Simulation summary

With DFT-PBE, we obtain for Ge3Si3N8 (space group P-6) (-0.75% isotropic strain within the (0001) plane) an a-axis length of 7.827 angstrom, a lattice parameter c of 3.024 angstrom, a mass per unit volume of 4.287 g/cm³, an average nearest-neighbor distance of 1.769 angstrom, a shortest N nearest-neighbour distance of 1.735 angstrom and a maximum first-shell bond length around nitrogen of 1.860 angstrom. Calculations on CoAu2Cu (space group C2/m) (under 6 GPa) with DFT-PBEsol yield an a-axis length of 8.567 angstrom, a lattice parameter b of 2.715 angstrom, a lattice parameter c of 4.841 angstrom, a mass per unit volume of 15.47 g/cm³, an average nearest-neighbor distance of 2.631 angstrom and a shortest Co nearest-neighbour distance of 2.634 angstrom. Calculations on OsCoSb4 (space group P2/m) (-1% isotropic strain within the (001) plane) with DFT (LDA) yield an a-axis length of 5.684 angstrom, a lattice parameter b of 3.210 angstrom, a lattice parameter c of 6.519 angstrom, a mass per unit volume of 10.28 g/cm³, an average nearest-neighbor distance of 2.516 angstrom and a shortest Sb nearest-neighbour distance of 2.488 angstrom. As measured, unstrained Au5Sn (ζ', hcp, R32) has a density of 17.08 g/cm³. As measured, unstrained Au5Sn (R32) has a = 5.092, c = 14.333 Å (diffraction). Calculations on Au5Sn (space group R32) (-1.5% isotropic strain within the (0001) plane) with DFT-PBE yield an a-axis length of 5.085 angstrom, a lattice parameter c of 15.00 angstrom, a mass per unit volume of 16.36 g/cm³, an average nearest-neighbor distance of 2.917 angstrom, a shortest Sn nearest-neighbour distance of 2.937 angstrom and a maximum first-shell bond length around tin of 3.027 angstrom. With PBE+U, we obtain for Rb4MgCo3F12 (space group Im-3m) an a-axis length of 8.320 angstrom. Calculations on RbErFe4As4 (space group Cmmm) with DFT-PBE yield an a-axis length of 5.629 angstrom, a lattice parameter b of 11.16 angstrom and a lattice parameter c of 5.648 angstrom. Measurements on CoAs2 (Pnnm) find a density of 7.2 g/cm³ (safflorite, orthorhombic, mineral, specific gravity). Calculations on marcasite-type cobalt diarsenide with DFT-PBE yield an a-axis length of 5.119 angstrom, a lattice parameter b of 5.906 angstrom, a lattice parameter c of 3.120 angstrom, a mass per unit volume of 7.349 g/cm³, an average nearest-neighbor distance of 2.355 angstrom and a shortest Co nearest-neighbour distance of 2.355 angstrom. In experiments on unstrained BiTe (P-3m1), a = 6.47 Å (298 K). In experiments on unstrained BiTe (tsumoite, P-3m1), the density is 8.23 g/cm³ (calculated from X-ray cell). Calculations on bismuth monotelluride (space group P-3m1) (+0.8% isotropic strain within the (0001) plane) with PBE+D3(BJ) yield an a-axis length of 4.462 angstrom, a lattice parameter c of 23.59 angstrom, a mass per unit volume of 8.245 g/cm³, an average nearest-neighbor distance of 3.110 angstrom, a shortest Te nearest-neighbour distance of 3.083 angstrom and a maximum first-shell bond length around tellurium of 3.257 angstrom. Measurements on unstrained SrTiO3 (cubic perovskite, Pm-3m) find a = 3.905 Å (single crystal, XRD). Measurements on unstrained SrTiO3 (isometric, Pm-3m) find a density of 5.13 g/cm³ (single crystal). With DFT-PBEsol, we obtain for cubic strontium titanate (-3% isotropic strain within the (111) plane) an a-axis length of 3.846 angstrom, a mass per unit volume of 5.363 g/cm³, an average nearest-neighbor distance of 2.073 angstrom, a shortest Sr nearest-neighbour distance of 2.672 angstrom, a maximum first-shell bond length around strontium of 2.767 angstrom and a (111) out-of-plane strain of 2.104 %. With DFT-PBE, we obtain for TiPdSi2 (space group P2_1/m) (+0.8% isotropic strain within the (100) plane) an a-axis length of 4.871 angstrom, a lattice parameter b of 3.573 angstrom, a lattice parameter c of 7.037 angstrom, a mass per unit volume of 5.718 g/cm³, an average nearest-neighbor distance of 2.440 angstrom and a shortest Ti nearest-neighbour distance of 2.573 angstrom. Calculations on Pt2ZnAg (space group P4/mmm) (-1% isotropic strain within the (001) plane) with DFT-PBEsol yield an a-axis length of 3.915 angstrom, a lattice parameter c of 3.873 angstrom, a mass per unit volume of 15.76 g/cm³, an average nearest-neighbor distance of 2.754 angstrom, a shortest Ag nearest-neighbour distance of 2.754 angstrom and a maximum first-shell bond length around silver of 2.768 angstrom. Measurements on TiO2 (P42/mnm) find a = 4.593, c = 2.961 Å (rutile) and a density of 4.25 g/cm³ (rutile, synthetic). With DFT-PBEsol, we obtain for rutile titanium dioxide an a-axis length of 4.594 angstrom, a lattice parameter c of 2.943 angstrom, a mass per unit volume of 4.270 g/cm³, an average nearest-neighbor distance of 1.944 angstrom, a shortest O nearest-neighbour distance of 1.944 angstrom and a maximum first-shell bond length around oxygen of 1.977 angstrom. With PBE+D3(BJ), we obtain for WSnS4 (space group P-6m2) (+2.4% biaxial strain in the (0001) plane) an a-axis length of 3.442 angstrom, a lattice parameter c of 11.87 angstrom, a mass per unit volume of 5.873 g/cm³, an average nearest-neighbor distance of 2.525 angstrom, a shortest S nearest-neighbour distance of 2.480 angstrom and a maximum first-shell bond length around sulfur of 2.571 angstrom. As measured, TiSi (Pnma) has a = 6.55, b = 3.64, c = 4.99 Å (published cell of synthetic TiSi, on the paper's own axes). As measured, unstrained TiSi (yeite, FeB type, Pnma) has a density of 4.24 g/cm³ (single crystal, calculated from EBSD cell and empirical formula). Calculations on FeB-type titanium monosilicide (uniaxial strain ε = -2.4% along [100]) with DFT (LDA) yield an a-axis length of 6.256 angstrom, a lattice parameter b of 3.629 angstrom, a lattice parameter c of 4.951 angstrom, a mass per unit volume of 4.488 g/cm³, an average nearest-neighbor distance of 2.457 angstrom and a shortest Ti nearest-neighbour distance of 2.529 angstrom. With DFT-PBEsol, we obtain for SiGe (space group Cc) (-2% isotropic strain within the (010) plane) an a-axis length of 7.705 angstrom, a lattice parameter b of 15.89 angstrom, a lattice parameter c of 6.669 angstrom, a mass per unit volume of 4.014 g/cm³, an average nearest-neighbor distance of 2.358 angstrom and a shortest Ge nearest-neighbour distance of 2.367 angstrom. Calculations on Mn2SeTe (space group P2/m) (uniaxial strain ε = -1.5% along [001]) with DFT (r2SCAN) yield an a-axis length of 4.008 angstrom, a lattice parameter b of 4.007 angstrom, a lattice parameter c of 5.550 angstrom, a mass per unit volume of 5.896 g/cm³, an average nearest-neighbor distance of 2.775 angstrom and a shortest Se nearest-neighbour distance of 2.775 angstrom. With DFT-PBE, we obtain for SnGeO4 (space group P2/c) (+2% isotropic strain within the (001) plane) an a-axis length of 4.710 angstrom, a lattice parameter b of 5.715 angstrom, a lattice parameter c of 4.986 angstrom, a mass per unit volume of 6.324 g/cm³, an average nearest-neighbor distance of 1.937 angstrom and a shortest Ge nearest-neighbour distance of 1.906 angstrom. With DFT-PBEsol, we obtain for HfTi3AlN3 (space group P-6m2) an a-axis length of 3.029 angstrom, a lattice parameter c of 23.54 angstrom, a mass per unit volume of 6.944 g/cm³, an average nearest-neighbor distance of 2.196 angstrom, a shortest Hf nearest-neighbour distance of 2.190 angstrom and a maximum first-shell bond length around hafnium of 2.213 angstrom. Measurements on Sb2Te3 (R-3m) at ambient pressure find a density of 6.57 g/cm³. With PBE+D3(BJ), we obtain for beta-antimony telluride (under 1.5 GPa) an a-axis length of 14.96 angstrom, a lattice parameter b of 4.197 angstrom, a lattice parameter c of 9.389 angstrom, a mass per unit volume of 7.076 g/cm³, an average nearest-neighbor distance of 2.885 angstrom and a shortest Sb nearest-neighbour distance of 2.875 angstrom. With DFT-PBEsol, we obtain for In6As5Sb (space group P3m1) (-1.5% biaxial strain in the (11-20) plane) an a-axis length of 4.322 angstrom, a lattice parameter c of 21.05 angstrom, a mass per unit volume of 5.704 g/cm³, an average nearest-neighbor distance of 2.627 angstrom, a shortest Sb nearest-neighbour distance of 2.737 angstrom and a maximum first-shell bond length around antimony of 2.791 angstrom. Calculations on Sr8Rh2Co3 (space group P4mm) with DFT-PBE yield an a-axis length of 7.396 angstrom and a lattice parameter c of 7.343 angstrom. Calculations on HfGeSiN4 (space group Cm) (+2.4% biaxial strain in the (001) plane) with DFT-PBE yield an a-axis length of 10.25 angstrom, a lattice parameter b of 6.239 angstrom, a lattice parameter c of 6.194 angstrom, a mass per unit volume of 6.808 g/cm³, an average nearest-neighbor distance of 1.870 angstrom and a shortest Hf nearest-neighbour distance of 2.044 angstrom. Calculations on WReO6 (space group P4/mmm) (under 3 GPa) with DFT-PBEsol yield an a-axis length of 5.325 angstrom, a lattice parameter c of 3.764 angstrom, a mass per unit volume of 7.252 g/cm³, an average nearest-neighbor distance of 1.869 angstrom, a shortest O nearest-neighbour distance of 1.861 angstrom and a maximum first-shell bond length around oxygen of 1.904 angstrom. Calculations on ZrTaNb2N4 (space group Pmm2) (+2.4% isotropic strain within the (001) plane) with DFT-PBEsol yield an a-axis length of 3.073 angstrom, a lattice parameter b of 5.636 angstrom, a lattice parameter c of 5.121 angstrom, a mass per unit volume of 9.624 g/cm³, an average nearest-neighbor distance of 2.206 angstrom and a shortest Ta nearest-neighbour distance of 2.197 angstrom. With DFT-PBE, we obtain for HfZr2CN2 (space group C2) (uniaxial strain ε = +2.4% along [010]) an a-axis length of 5.622 angstrom, a lattice parameter b of 10.03 angstrom, a lattice parameter c of 5.622 angstrom, a mass per unit volume of 8.909 g/cm³, an average nearest-neighbor distance of 2.286 angstrom and a shortest N nearest-neighbour distance of 2.269 angstrom. Calculations on TaNbN2 (space group P321) (uniaxial strain ε = -1.5% along [1-100]) with DFT-PBEsol yield an a-axis length of 5.135 angstrom, a lattice parameter c of 5.803 angstrom, a mass per unit volume of 11.23 g/cm³, an average nearest-neighbor distance of 2.067 angstrom, a shortest Nb nearest-neighbour distance of 2.031 angstrom and a maximum first-shell bond length around niobium of 2.161 angstrom. With DFT (r2SCAN), we obtain for TiTaNbC3 (space group I4mm) (-1.6% isotropic strain within the (001) plane) an a-axis length of 3.087 angstrom, a lattice parameter c of 13.38 angstrom, a mass per unit volume of 9.319 g/cm³, an average nearest-neighbor distance of 2.177 angstrom, a shortest Ti nearest-neighbour distance of 2.183 angstrom and a maximum first-shell bond length around titanium of 2.217 angstrom. With DFT-PBEsol, we obtain for HgZn4S3Se2 (space group Cm) (+2% isotropic strain within the (0001) plane) an a-axis length of 6.918 angstrom, a lattice parameter b of 3.994 angstrom, a lattice parameter c of 16.21 angstrom, a mass per unit volume of 5.365 g/cm³, an average nearest-neighbor distance of 2.387 angstrom and a shortest Zn nearest-neighbour distance of 2.319 angstrom. With DFT (r2SCAN), we obtain for V12AlSn3 (space group Pmmm) (+0.75% isotropic strain within the (100) plane) an a-axis length of 4.868 angstrom, a lattice parameter b of 4.972 angstrom, a lattice parameter c of 9.797 angstrom, a mass per unit volume of 6.964 g/cm³, an average nearest-neighbor distance of 2.471 angstrom and a shortest Al nearest-neighbour distance of 2.649 angstrom. Calculations on RuCoNi (space group P3m1) (+3% biaxial strain in the (0001) plane) with DFT-PBEsol yield an a-axis length of 2.634 angstrom, a lattice parameter c of 6.009 angstrom, a mass per unit volume of 10.06 g/cm³, an average nearest-neighbor distance of 2.482 angstrom, a shortest Co nearest-neighbour distance of 2.468 angstrom and a maximum first-shell bond length around cobalt of 2.634 angstrom. With DFT-PBE, we obtain for Hf3TiO8 (space group P-4m2) (at 12 GPa) an a-axis length of 3.496 angstrom, a lattice parameter c of 10.13 angstrom, a mass per unit volume of 9.540 g/cm³ and an average nearest-neighbor distance of 2.018 angstrom. With rev-vdW-DF2, we obtain for Ge4SSe3 (space group P2_1) an a-axis length of 7.672 angstrom, a lattice parameter b of 4.370 angstrom, a lattice parameter c of 11.54 angstrom, a mass per unit volume of 5.093 g/cm³, an average nearest-neighbor distance of 2.544 angstrom and a ∠(a, c) of the conventional cell of 109.4 °.